GeScSbSe₄ (space group I-4m2, No. 119); DFT-r2SCAN (remark: doubtful: the gap is so narrow that the bands may be crossed or inverted); computed smallest direct gap 0.152 eV
ordered In₀.₇₅Ga₀.₂₅P (space group Pmm2, No. 25); HSE06@PBE; computed smallest direct gap 1.564 eV; vs measured: In0.75Ga0.25P (P63mc): band gap 1.6 eV (nanostructure, 10 K, photoluminescence assigned to band-to-band emission)
ScInAl₂N₄ (space group I-4, No. 82), uniaxial [001] strain of -2.4%; DFT-HSE06; computed smallest direct gap 4.060 eV
ordered Sc₂Se₁.₅Te₁.₅ (space group C2/m, No. 12); DFT (LDA); computed smallest direct gap 0.236 eV
CdIn₂Se₄ (space group P-42m, No. 111), +0.5% (001) biaxial strain; HSE06@PBE; computed smallest direct gap 1.674 eV; vs measured: unstrained CdIn2Se4 (α, P-42m): smallest direct gap 1.64 eV (optical absorption)
Rb₆ClBr₅ (space group C2/m, No. 12), -1% (100) biaxial strain; HSE06@PBE; computed smallest direct gap 5.353 eV
Sb₄S₂TeSeI₄ (space group Pm, No. 6), applied [010]–[100] shear of +3.6%; PBE+D4; computed smallest direct gap 1.081 eV
ordered Hf₀.₂₅Zr₀.₇₅O₂ (space group I-42m, No. 121), under 12 GPa; HSE06@PBE; computed smallest direct gap 6.115 eV
TaNb₂VO₁₀ (space group Pm, No. 6), uniaxial [100] strain of -1.5%; r2SCAN+D3(BJ); computed smallest direct gap 2.487 eV
BiGe2SbTe5 (space group P3m1); DFT-r2SCAN; computed smallest direct gap 0.545 eV
ordered AlP₀.₈Sb₀.₂ (space group I-4, No. 82); HSE06@PBE; computed smallest direct gap 2.332 eV
PbSb₂O₆ (space group R-3m, No. 166), under 1.5 GPa; DFT-r2SCAN; computed smallest direct gap 3.010 eV
BiTaO₄ (space group Cmc2₁, No. 36); HSE06@PBE; computed smallest direct gap 4.674 eV; vs measured: BiTaO4 (P-1): band gap 2.77 eV (powder, UV-visible diffuse reflectance)
PbAl2TiO6 (space group I-42m), at 10 GPa; DFT-PBEsol; computed smallest direct gap 1.318 eV
ordered Cd₀.₅Hg₀.₅S (space group R3m, No. 160), uniaxial [11-20] strain of +1%; HSE06@PBE; computed smallest direct gap 0.947 eV
Cs₄As₃Cl₃ (space group Cm, No. 8), +1% (001) biaxial strain; PBE+D3; computed smallest direct gap 0.340 eV